We ran HSE06@PBE on the (001) surface of GeSnO4 [P21/c] (5.1 Å film) and found that its ionization potential is 8.77 eV.
When a (10-10) slab of zinc monoxide (8.4 Å film) is calculated with DFT-PBEsol, the ionization potential is 5.86 eV. In experiments on it, the ionisation energy is 7.82 eV ((10-10) face).
When the (010) surface of TiSiO4 [Cmmm] (12.7 Å film) is calculated with DFT-PBE, the ionization potential is 7.63 eV.
When a (11-20) slab of indium mononitride (8.8 Å film) is calculated with DFT-PBEsol, the ionization potential is 5.39 eV.